DFT results

According to PBE, TiTaSiGe in Cm has a lattice constant a of 8.940 Å, a lattice constant b of 3.561 Å, a lattice constant c of 4.709 Å, a density of 8.522 g/cm³, a mean distance to the nearest neighbour of 2.593 Å and a β of the conventional cell of 121.1 °.

At the r2SCAN level, a (11-20) thin film of MnSb (≈8 Å thick, Mn → Ti substitution at the outermost Mn sites) shows a density of states within about 0.2 eV of the Fermi level of 0.564 states/eV per atom, a spin polarisation near the Fermi level of 54.93 % and a largest spin moment on one atom of 3.433 μB.

According to PBEsol, lime (CaO) has a lattice constant a of 4.776 Å, a density of 3.419 g/cm³, a mean distance to the nearest neighbour of 2.388 Å and a shortest distance between two atoms of 2.388 Å. Experimentally, CaO (Fm-3m) has a = 4.8 Å (cF8) and a density of 3.32 g/cm³ (293 K, approximate).

At the PBE level, the (010) facet of MoW4 in No. 69 (6.7 Å thick layer) shows a theoretical band gap of 0.00 eV.

At the PBEsol level, an O substitutional on N (O_N) (site 8 of 8) in Ti2WTaN4 in No. 156 (12.5% O substitution) shows a density of states within about 0.4 eV of the Fermi level of 0.406 states/eV per atom.

According to r2SCAN+D3(BJ), PbSiC2 in No. 160 has a theoretical band gap of 0.76 eV.

At the PET-MAD-S 1.6+D3(BJ) (machine-learned potential) level, a 2D slab of ZrHfS2Se2 in No. 10 (layer count 1) shows a cleavage energy of 0.34 J/m2.

At the PBE level, the (100) surface of CsRbO2 in Imm2 (4.2 Å film) shows an electron affinity of 0.98 eV.

According to PET-MAD-S 1.6 (machine-learned potential), the (010) facet of monoclinic Cu2GeS3 in No. 9 (16.7 Å thick layer) has a surface energy of 0.48 J/m2.

At the LAK level, a Ba substitutional on Ce (Ba_Ce) in Ru4LaCe in No. 216 (1 of 4 replaced) shows a density of states within about 0.4 eV of the Fermi level of 1.202 states/eV per atom.

At the optB86b-vdW level, the (11-20) facet of WC-type TaN (5.9 Å thick layer) (remark: doubtful: it includes the strain energy of another functional's geometry) shows a surface energy of 3.53 J/m2.

At the r2SCAN level, the (100) surface of WMoN in I-4m2 (8.5 Å film) shows a surface energy of 2.01 J/m2.

According to rev-vdW-DF2, a 2D slab of 3R-NbS2 in No. 160 (layer count 1) has a work function of 6.27 eV.

At the AM05 level, a Bi substitutional on Si (Bi_Si) (site 2 of 2) in SiO2 in No. 119 (10% Bi substitution) shows a theoretical widest gap near the Fermi level of 4.265 eV and a theoretical gap between filled and empty levels of 0.497 eV. Experiment gives undoped SiO2 (phase not stated) a band gap of 8.6 eV (bulk).

According to r2SCAN, Sr5BaKRb in No. 38 has a density of states within about 0.4 eV of the Fermi level of 1.215 states/eV per atom and an energy of mixing from RbKBa6 and RbKSr6 in the P-6m2 structure of 0.458 meV/atom.

According to PET-MAD-S 1.6 (machine-learned potential), GaIn2AlN4 in No. 6 has a volume of 13.2 Å³/atom.

At the PET-OMAD-S (machine-learned potential) level, Ba4I7Cl in No. 6 shows an energy of formation of -2.03 eV/atom.

According to MACE-MPA-0 (machine-learned potential), W2NbZr3N6 in No. 8 has a bulk modulus of 270 GPa.

At the PBE level, GeSiO4 in No. 4 shows a volume of 15.4 Å³/atom.

At the HSE06@PBE level, a sheet of InTe in P-6m2 (2 layers) shows a theoretical smallest direct gap of 1.602 eV. When InTe (P63/mmc) is measured, the band gap is 1.8 eV (film, 2 layers, scanning tunnelling spectroscopy).

At the PBE level, the (101) facet of Ce2O2Te in No. 139 (3.9 Å thick layer) shows a surface energy of 0.68 J/m2.

According to PET-OMat-S (machine-learned potential), L12 MnNi3 has a volume of 11.2 Å³/atom. Measurements on MnNi3 (Pm-3m) find a volume of 11.60 Å³/atom (diffraction).

According to PBEsol, a (10-10) thin film of PdMnGe (≈10 Å thick, Pd → Pt substitution at the outermost Pd sites) has a net moment of 1.19 μB/atom.

According to PET-MAD-S 1.6+D3(BJ) (machine-learned potential), Sb2Se2Te in No. 12 has a volume of 28.8 Å³/atom. Experiment gives Sb2Se2Te (R3m) a volume of 28.79 Å³/atom (diffraction).

At the PET-OMat-S (machine-learned potential) level, the (11-20) facet of CSi3 in No. 156 (5.1 Å thick layer) shows a surface energy of 0.91 J/m2.

At the LDA level, an Al substitutional on Si (Al_Si) in rock-salt SiC in No. 225 (3.7% Al substitution) (remark: doubtful) shows a density of states within about 0.4 eV of the Fermi level of 0.145 states/eV per atom.

At the SevenNet-0 (machine-learned potential) level, HfSiC2 in P3m1 shows a volume of 12.9 Å³/atom.

According to PBE, the (10-10) surface of wurtzite GaN in P63mc (11.0 Å film) has an electron affinity of 4.05 eV. Measurements on it find an electron affinity of 4.06 eV ((10-10) face, scanning tunnelling spectroscopy in vacuum).

At the PBE level, a neutral Ta-on-vanadium antisite (Ta_V) in VNbTaN3 in No. 156 (24-atom supercell) shows a mean outward shift of the defect site's first shell of neighbours of 0.031 Å and a largest shift of a host atom of 0.037 Å.

At the rev-vdW-DF2 level, BiSn2Sb3Te8 in No. 6 shows an energy of formation of -0.20 eV/atom.

At the PBEsol level, the (11-20) facet of InTaSe2 in No. 187 (6.8 Å thick layer) shows a density of states within about 0.2 eV of the Fermi level of 0.444 states/eV per atom.

According to r2SCAN, a 2D slab of GaInSe2 in No. 156 (number of layers: 3) (remark: doubtful) has an electron affinity of 4.33 eV.